Calculated properties

Compound & Symmetry & System & experiment & Theory & Volume [Å3/atom] \\
\hline
wurtzite CdTe & - & - & CdTe (F-43m): volume 34.01 Å³/atom (diffraction) & Stillinger-Weber (force field) & 34.0 \\
SbSBr & #62 & - & volume 26.01 Å³/atom (diffraction) & PET-OMAD-S+D3(BJ) (machine-learned potential) & 24.0 \\
Ti$_{6}$AlSiC$_{4}$ & #187 & +1% biaxial strain in the (0001) plane & - & DFT-PBE & 12.6 \\
Ta$_{3}$Ti$_{2}$V$_{2}$C$_{7}$ & #166 & - & - & PET-MAD-S 1.6 (machine-learned potential) & 10.2 \\
CoCdB$_{2}$ & #38 & at 5 GPa & - & DFT-PBEsol & 10.3 \\
Li$_{4}$CuAsF$_{3}$ & #191 & +0.75% uniaxial strain along [0001] & - & PET-OMat-S (machine-learned potential) & 13.3 \\
ordered Na$_{0.5}$Li$_{0.5}$NbO$_{3}$ & #146 & +1.5% biaxial strain in the (0001) plane & - & DFT-PBE & 12.0 \\
ordered CdSe$_{0.5}$Te$_{0.5}$ & #160 & -3.6% biaxial strain in the (0001) plane & - & SevenNet-0 (machine-learned potential) & 31.9 \\
GeSiCSn & #8 & -0.75% biaxial strain in the (100) plane & - & DFT-PBE & 19.1 \\
GaAlNP & R3m & - & - & r2SCAN+rVV10 & 15.4 \\
ZrPdSi$_{4}$ & #38 & - & - & PET-OMat-S (machine-learned potential) & 15.6 \\
Sr3Zr3In2C2 & P-4m2 & - & - & rev-vdW-DF2 & 23.9 \\